{"compound": "rhombohedral ZrHfAl4C5", "space_group": "R3m, No. 160", "system": "N-for-C substitution (NC) (site 4 of 5), site fraction 1/15", "method": "GGA-PBEsol", "density of states within about 0.4 eV of the Fermi level [states/eV per atom]": 0.108}
{"compound": "Ca3Hf3Sn2C2", "space_group": "P-4m2", "method": "r²SCAN", "remark": "doubtful: the average over energy may be far from the value at the Fermi level itself, and can even change the other way", "density of states within about 0.4 eV of the Fermi level [states/eV per atom]": 0.454}
{"compound": "TaS2", "system": "In-for-Ta substitution (InTa) in a sheet, 8.33% In substitution", "method": "GGA-PBE", "density of states within about 0.4 eV of the Fermi level [states/eV per atom]": 0.439}
{"compound": "hexagonal VMoS4", "space_group": "P-6m2, No. 187", "system": "Sc-for-vanadium substitution (Sc_V), site fraction 1/4", "method": "PBE+D3(BJ)", "remark": "doubtful: the average over energy may be far from the value at the Fermi level itself, and can even change the other way", "density of states within about 0.4 eV of the Fermi level [states/eV per atom]": 0.359}
{"compound": "tetragonal In4CuAg", "space_group": "I422, No. 97", "system": "Ni-for-Cu substitution (NiCu), site fraction 1/4", "method": "r²SCAN", "density of states within about 0.4 eV of the Fermi level [states/eV per atom]": 0.371}
{"compound": "TaWMoP3", "space_group": "Cm", "method": "GGA-PBEsol", "density of states within about 0.4 eV of the Fermi level [states/eV per atom]": 0.443}
{"compound": "orthorhombic Cr2ThB6", "space_group": "Immm, No. 71", "system": "F-for-B substitution (FB) (site 2 of 2), 16.7% F substitution", "method": "r2SCAN+rVV10", "density of states within about 0.4 eV of the Fermi level [states/eV per atom]": 0.341, "spin polarisation near the Fermi level [%]": 5.37, "net spin moment of the cell [μB]": 2.251}
{"compound": "orthorhombic PdPt3Co4", "space_group": "Pmmm, No. 47", "system": "Al-for-Pt substitution (AlPt) (site 3 of 3), 8.33% Al substitution", "method": "GGA-PBEsol", "density of states within about 0.4 eV of the Fermi level [states/eV per atom]": 1.203, "spin polarisation near the Fermi level [%]": -60.81, "net spin moment of the cell [μB]": 33.52, "largest spin moment on one atom [μB]": 1.800}
{"compound": "ZrAs2", "space_group": "Pnma", "method": "TPSS", "density of states within about 0.4 eV of the Fermi level [states/eV per atom]": 0.184}
{"compound": "β-SrSi2", "system": "La-for-Sr substitution (LaSr), site fraction 1/10", "method": "GGA-PBEsol", "density of states within about 0.4 eV of the Fermi level [states/eV per atom]": 0.283}
{"compound": "1T-TiS2", "system": "neutral interstitial Ti (Ti_i), 27-atom supercell at +1.5% (0001) epitaxial strain", "method": "PBE+D3(BJ)", "remark": "doubtful", "density of states within about 0.4 eV of the Fermi level [states/eV per atom]": 0.456}
{"compound": "Hf2CSn MAX phase", "space_group": "P63/mmc, No. 194", "system": "N-for-C substitution (NC), 25% N substitution", "method": "GGA-PBEsol", "density of states within about 0.4 eV of the Fermi level [states/eV per atom]": 0.357}
{"compound": "Hf2SSeTe2", "space_group": "P3m1", "method": "DFT-LDA", "density of states within about 0.4 eV of the Fermi level [states/eV per atom]": 0.207}
{"compound": "tetragonal AlCu3", "space_group": "P4/mmm, No. 123", "system": "neutral Al on the Cu site (AlCu) (site 2 of 2), supercell size: 32 atoms", "method": "GGA-PBE", "density of states within about 0.4 eV of the Fermi level [states/eV per atom]": 0.297}
{"compound": "trigonal Mo2MnMgN4", "space_group": "P-3m1, No. 164", "system": "Cu-for-Mg substitution (CuMg), site fraction 1/4", "method": "r²SCAN", "density of states within about 0.4 eV of the Fermi level [states/eV per atom]": 0.277, "spin polarisation near the Fermi level [%]": -4.59, "largest spin moment on one atom [μB]": 2.495}
{"compound": "rhombohedral Sn2GaAgO6", "space_group": "R3, No. 146", "system": "neutral Ga on the Ag site (GaAg), supercell size: 40 atoms", "method": "r²SCAN", "remark": "doubtful: the average over energy may be far from the value at the Fermi level itself, and can even change the other way", "density of states within about 0.4 eV of the Fermi level [states/eV per atom]": 0.062}
{"compound": "SnZrS2Te2", "system": "isolated sheet", "method": "GGA-PBE", "density of states within about 0.4 eV of the Fermi level [states/eV per atom]": 0.290}
{"compound": "orthorhombic Ir5Ru3", "space_group": "Amm2, No. 38", "system": "neutral Ru on the Ir site (RuIr) (site 3 of 3), supercell size: 32 atoms", "method": "optB88-vdW", "density of states within about 0.4 eV of the Fermi level [states/eV per atom]": 1.008}
{"compound": "HfZr2Ti2N5", "space_group": "C2/m", "system": "Ta substituting for Zr, 25% Ta", "method": "GGA-PBE", "density of states within about 0.4 eV of the Fermi level [states/eV per atom]": 0.408}
{"compound": "tetragonal WGeSi", "space_group": "I4mm, No. 107", "system": "neutral vacancy on the W sublattice (VW), supercell size: 27 atoms", "method": "GGA-PBE", "density of states within about 0.4 eV of the Fermi level [states/eV per atom]": 0.200}
{"compound": "orthorhombic ReMoS2Te2", "space_group": "Imm2, No. 44", "system": "As-for-Te substitution (AsTe) (next to 1 Mo and 2 Re), site fraction 1/8", "method": "DFT-LDA", "density of states within about 0.4 eV of the Fermi level [states/eV per atom]": 0.377}
{"compound": "tetragonal NiCoSi4", "space_group": "P4/mmm, No. 123", "system": "Ge-for-Si substitution (GeSi), 25% Ge substitution", "method": "GGA-PBEsol", "density of states within about 0.4 eV of the Fermi level [states/eV per atom]": 0.209}
{"compound": "Zr2Fe", "space_group": "I4/mcm", "system": "neutral Fe-on-Zr antisite, 24-atom cell", "method": "r2SCAN+rVV10", "density of states within about 0.4 eV of the Fermi level [states/eV per atom]": 1.004, "spin polarisation near the Fermi level [%]": -6.37, "net spin moment of the cell [μB]": 4.676, "largest spin moment on one atom [μB]": 2.832}
{"compound": "hexagonal CrLaGe3", "space_group": "P63/mmc, No. 194", "method": "GGA-PBEsol", "density of states within about 0.4 eV of the Fermi level [states/eV per atom]": 0.420, "spin polarisation near the Fermi level [%]": -12.36, "largest spin moment on one atom [μB]": 1.476, "measured": "ordered moment = 1.22 μB (hexagonal BaNiO3-type, for Cr, neutron diffraction)"}